Computed values

Within DFT-r2SCAN, bixbyite Sc2O3 (NM calculation) is found to have a V/N of 12 A^3/atom. Experiment gives Sc2O3 (Ia-3) a volume of 11.92 Å³/atom (diffraction).

The (110) surface of SrPt5Ge2 [Immm] was studied in DFT-r2SCAN, where its workfunction equals 3.9 eV.

CoAsTe [P213] was studied in r²SCAN+rVV10, where its bulk elastic modulus equals 120 GPa.

A Cs-on-Ba substitution in NiAs-type BaO [P63/mmc] was studied in r²SCAN, against HSE06's band edges, where its acceptor transition level of the dopant relative to the valence-band maximum equals 0.39 eV and its ionisation energy of the defect's deepest level with respect to the closer band edge equals 0.39 eV.

Ni6IrCu [P4/nmm] was studied in DFT-r2SCAN, where its computed bandgap energy equals 0.0 eV.

A (10-1) slab of monoclinic Cd4Ta2O9 [Cc] was studied in DFT-r2SCAN, where its surface formation energy equals 1.0 J/m2.

monoclinic Na4LiCu5O6F2 [P21/m] was studied in DFT-r2SCAN, where its shear modulus equals 36 GPa and its Young modulus equals 90 GPa.

Within r²SCANh, TlCu14In7Ga6O28 [P-3] is found to have a formation enthalpy of -1.3 eV/atom.

Within DFT-r2SCAN, LaCu3Al2 [Cmmm] is found to have a ρ_calc of 6.30 g/cm³, an energy relative to the most stable decomposition products of -6 meV atom⁻¹, an E_coh of 4.20 eV/atom and a density of states at the Fermi level of 0.42 per eV per atom.

The (001) surface of Y11AgNb3ReO28 [P1] was studied in DFT-r2SCAN, where its surface formation energy equals 1.1 J/m2.

Within DFT-r2SCAN, cubic V2SiO4 [Fd-3m] is found to have a shear modulus of 105 GPa and a Young modulus of 270 GPa.

Within DFT-r2SCAN, orthorhombic SrCu4Al [Cmmm] is found to have a bulk elastic modulus of 86 GPa.

Within DFT-r2SCAN, a (0001) slab of trigonal Ru2Ir3B3 [P3m1] is found to have a r²SCAN adsorption energy of O of 0.68 eV, a r²SCAN adsorption energy of N of 0.15 eV and a r²SCAN adsorption energy difference ΔE_N* − ΔE_O* of -0.54 eV.

CuRh2O3(OH) [P21/m] was studied in r²SCAN+D4, where its ρ_calc equals 6.68 g/cm³ and its energy relative to the most stable decomposition products equals 31 meV atom⁻¹.

tetragonal BaRu2Sb2 [P4/nmm] was studied in r²SCAN+rVV10, where its V/N equals 23 A^3/atom.

monoclinic Mg4SnTaN6 [C2] was studied in DFT-r2SCAN, where its formation enthalpy equals -0.8 eV/atom.